DFT results

compound  space group  functional  result  observed
ferroelectric sodium nitrite  -  DFT (r2SCAN)  calculated direct band gap 3.03 eV  optical gap = 3.14 eV (single crystal, 298 K, approximate, optical absorption edge)
B-niobium pentoxide  -  hybrid DFT (HSE06)  calculated direct band gap 4.27 eV; crystal density 5.24 g/cm^3; E_compound − E_competing phases 20 meV atom⁻¹  density = 5.29 g/cm³ (B, X-ray); Nb2O5 (orthorhombic T-phase, Pbam): band gap = 3.42 eV (powder, UV-vis spectroscopy)
NaMg(HCO2)3  P213, cubic  hybrid DFT (HSE06)  calculated direct band gap 7.06 eV  -
Ca2Sn  Pnma  hybrid DFT (HSE06)  calculated direct band gap 0.27 eV  band gap = 0.9 eV (PbCl2 type)
half-Heusler PtScSb  -  hybrid DFT (HSE06)  calculated direct band gap 1.37 eV; crystal density 9.45 g/cm^3  -
PbP2F12  P-4m2, tetragonal  hybrid DFT (HSE06)  calculated direct band gap 8.26 eV  -
thallium calcium fluoride Tl4CaF6  R-3, rhombohedral  hybrid DFT (HSE06)  calculated direct band gap 4.73 eV  -
intermetallic RbBaBi  P63/mmc, hexagonal  hybrid DFT (HSE06)  calculated direct band gap 0.50 eV  -